First-principles data

Mg6GeO8 (Fm-3m), temperature: 300
functional: HSE06
lattice thermal cond. κ$_{latt}$ ∥ c (T = 300 K, HSE06, Boltzmann eq.): 13.79 W m⁻¹ K⁻¹

MgZr$_3$Pd$_{12}$ (P4/mmm, tetragonal), (114) face
functional: r2SCAN
work function φ: 4.64 eV

Zn2Si2SbP3 (C2)
functional: HSE06
calculated E$_g$: 1.55 eV

pyrochlore Ca$_2$Sb$_2$O$_7$
functional: r²SCAN+rVV10
B$_0$: 167 GPa
expt.: Ca2Sb2O7 (Imma): bulk modulus = 154.6 GPa (295 K, high-pressure X-ray diffraction to 9.23 GPa)

Hf3BN2 (Immm)
functional: r2SCAN
B$_0$: 241 GPa

Si(CN$_2$)$_2$ (Pn$\bar{3}$m, cubic)
functional: r²SCAN+rVV10
net magnetization: 0.00 Bohr magnetons per atom

MgCdZn$_2$S$_4$ (I$\bar{4}$2m, tetragonal)
functional: TASK
calculated E$_g$: 3.80 eV

LaAgTe2 (P3m1)
functional: HSE06
lattice contribution to the thermal conductivity at 300 K, maximum over all directions (Boltzmann transport, HSE06): 1.58 W m⁻¹ K⁻¹